Calculated properties

r²SCAN predicts that C3GaV4 (P63/mmc) has a line resistivity at 8 nm linewidth and 300 K (square cross-section, r2SCAN with any spin-orbit coupling correction) of 40.7 μΩ-cm, an electron Drude lifetime τD at T = 300 K from r2SCAN, with spin–orbit correction if any of 21.6 fs, a r2SCAN Ziman electron-phonon resistivity at 77 K, SOC-corrected where applicable of 2.21 μΩ-cm, a bare plasma frequency from the r2SCAN functional, after any correction for spin-orbit effects of 2.61 eV, a (1/ρ)(dρ/dT) of the phonon-limited resistivity at 300 K in r2SCAN with any SOC correction of 0.455 % per K and a maximum-to-minimum directional resistivity ratio from r2SCAN with any spin-orbit coupling correction of 3.79. r²SCAN+rVV10 predicts that GeLi3Mg (Cmcm) has a theoretical density of 2.34 g/cm³, an energy relative to competing phases of 31 meV atom⁻¹, a crystal binding energy relative to isolated atoms of 2.46 eV atom⁻¹ and a density of states at the Fermi level of 0.19 per eV per atom. r²SCAN gives B2NiW (Pnma) a λep⟨(ħω)²⟩ with the r²SCAN functional of 353 meV², a logarithmic average phonon frequency ω_log in r2SCAN of 22.1 meV and a Bc(0 K) of 0 mT. r²SCAN+U gives the (100) surface of BaCu2O2 (I41/amd) (remark: may be polar) a surface formation energy of 0.86 J m-2. linear response in r²SCAN predicts that Sc5TiN6 (C2/m) has an electron-phonon mass enhancement parameter λ of 0.25. r²SCAN+rVV10 gives scheelite-type AgO4Tc a magnetization M of 0.00 μB/atom. As measured, the (100) surface of B6Ba (Pm-3m) has a work function of 3.4 eV ((100) face, 300 K, field-emission retarding potential). r²SCAN predicts that a B6Ba(100) slab (Pm-3m) has an electron work function of 2.40 eV. AMSET without the carriers' screening of phonons (r²SCAN's bands fitted to HSE06's, with spin-orbit coupling) predicts that GeIn2N4Zn (Pmn21) (temperature: 900, bands: hse06, carriers: electrons, doping: 19) has a μe (AMSET, 900 K) of 102 cm² V⁻¹ s⁻¹, a second-best-axis μn at 900 K computed with AMSET of 101 cm² V⁻¹ s⁻¹, a relative contribution of polar optical phonons to electron scattering in the pure crystal at 900 K of 96 %, an inverse electron lifetime due to polar phonons in the impurity-free crystal at 900 K of 94.5 per ps, an electron mobility at n = 10¹⁹ cm⁻³ and 900 K (AMSET) of 77 cm² V⁻¹ s⁻¹ and an electrical conductivity at an electron concentration of 10¹⁹ cm⁻³ and 900 K (AMSET) of 124 S/cm. r²SCAN gives As2CaFe2 (I4/mmm) a V/N of 18.6 Å³ per atom. r²SCAN+U gives a CrF7MgSr(100) slab (P21/c) a surface formation energy of 0.58 J m-2. r²SCAN+rVV10 predicts that a K3SbSe4(11-20) slab (R3c) has a surface formation energy of 0.32 J m-2. strained cells' levels (r²SCAN, without spin-orbit coupling) predicts that Al2S5Zn2 (P21) (temperature: 300, bands: hse06, carriers: electrons, doping: 19) has a conduction-band deformation potential of 4.2 eV. HSE06 with spin-orbit coupling where it matters, over all directions gives pirquitasite (Ag2S4SnZn) (I-4) an average electron effective mass of 0.20 m₀. r²SCAN+rVV10 predicts that Ag2Ga2Se3Te (C2) has an a-axis lattice thermal conductivity at 300 K (r2SCAN, phonon BTE) of 0.62 W/m·K, a lattice thermal conductivity along the b axis at 300 K (BTE, r2SCAN) of 0.61 W/m·K, a lattice thermal conductivity along [001] at 300 K obtained by solving the BTE with r2SCAN force constants of 0.71 W/m·K, a phonon mean free path at which the normalized cumulative κL reaches 0.5 (BTE with r2SCAN, T = 300 K) of 4.4 nm, a direction-averaged phonon thermal conductivity of the isotopically pure crystal at 300 K from the Boltzmann transport equation with r2SCAN of 0.65 W/m·K and a four-phonon (4ph) share of scattering among the phonons responsible for heat transport at 300 K from the Peierls–Boltzmann equation in r2SCAN of 27.8 %. AMSET without the carriers' screening of phonons (r²SCAN's bands fitted to HSE06's, with spin-orbit coupling) gives GeK2Se3 (P-1) a μe (AMSET, 900 K) of 1 cm² V⁻¹ s⁻¹, an AMSET-calculated power factor (PF) at 900 K, maximised over electron concentration of 1.2 μW/(cm K²), a S (AMSET, ne = 10¹⁹ cm⁻³, T = 900 K) of -483 μV K⁻¹, a ZT at optimal n-type doping (T = 900 K, assumed κL) of 0.10, a second-best-axis μn at 900 K computed with AMSET of 1 cm² V⁻¹ s⁻¹ and an inverse electron lifetime due to polar phonons in the impurity-free crystal at 900 K of 1109.6 per ps. r²SCAN+rVV10 gives GaTe2Y (R-3m) an E_f of -1.06 eV atom⁻¹. r²SCAN predicts that GdSn (Cmcm) has a V/N of 28.2 Å³ per atom. r²SCAN+rVV10 predicts that Hg3S2Se (Imm2) has a luminous transmittance in daylight (10 nm film) of 55 %, a plasmonic figure of merit −ε′/ε″ at 633 nm of 0.00, a reflectance R at λ = 633 nm of 28 %, a reflectance difference between polarizations at 633 nm of 0 points and a redness minus yellowness (a* − b*) of 2.8. r²SCAN gives tilasite (AsCaFMgO4) a lattice thermal conductivity along the most conductive direction at 300 K (BTE, r2SCAN) of 2.79 W/m·K. r²SCAN+U gives magnesite (CMgO3) (R-3c) a magnetization M of 0.00 μB/atom. fully quasi-harmonic phonons in HSE06 (with r²SCAN's k-mesh correction) predicts that La2W2O9 (P-1) has a full-QHA orientation-averaged linear expansion coefficient αL at 300 K with the HSE06 hybrid functional of 6.7 ppm/°C. DD-r²SCANH gives O5STi (Pnma) a calculated bandgap energy of 4.94 eV. G₀W₀@r²SCAN, with spin-orbit coupling where it matters, averaged at 300 K, over all directions gives BaSiN2 (Cmce) a G0W0 avg. electron mass m* of 0.931 m₀. phonons alone in r²SCAN, at 300 K predicts that ScTi2N2 (R-3m) has an electronic mean free path ℓ at T = 300 K calculated with r²SCAN of 5.1 nm. r²SCAN+rVV10 gives an inverse spinel Mg2O4Sn(001) slab (Imma) a surface formation energy of 1.56 J m-2. strained cells' stresses (r²SCAN+rVV10) gives BeCdS2 (Pna21) a longitudinal elastic modulus (AMSET input) of 124 GPa. HSE06+D3 gives Cd3STe2 (Cc) an E_f of -0.55 eV atom⁻¹. r²SCAN predicts that a HfIr3(110) slab (Pm-3m) has an electron work function of 4.48 eV. phonons alone in r²SCAN, at 300 K predicts that La7Pt5 (C2/m) has an electronic mean free path ℓ at T = 300 K calculated with r²SCAN of 2.5 nm. r²SCAN predicts that a Cu2GeMgTe4(102) slab (I-4) (remark: may be polar) has a surface formation energy of 0.41 J m-2. r²SCAN predicts that Ga3NiZr2 (Cm) has a line resistivity at 8 nm linewidth and 300 K (square cross-section, r2SCAN with any spin-orbit coupling correction) of 56.4 μΩ-cm, an electron Drude lifetime τD at T = 300 K from r2SCAN, with spin–orbit correction if any of 10.9 fs, a r2SCAN Ziman electron-phonon resistivity at 77 K, SOC-corrected where applicable of 6.79 μΩ-cm, a bare plasma frequency from the r2SCAN functional, after any correction for spin-orbit effects of 3.29 eV, a (1/ρ)(dρ/dT) of the phonon-limited resistivity at 300 K in r2SCAN with any SOC correction of 0.358 % per K and a ratio of the resistivity along the least conductive direction to that along the most conductive of 1.74. r²SCAN+rVV10 predicts that Ge2InLa2 (P4/mbm) has a G of 37 GPa and an E-modulus of 93 GPa.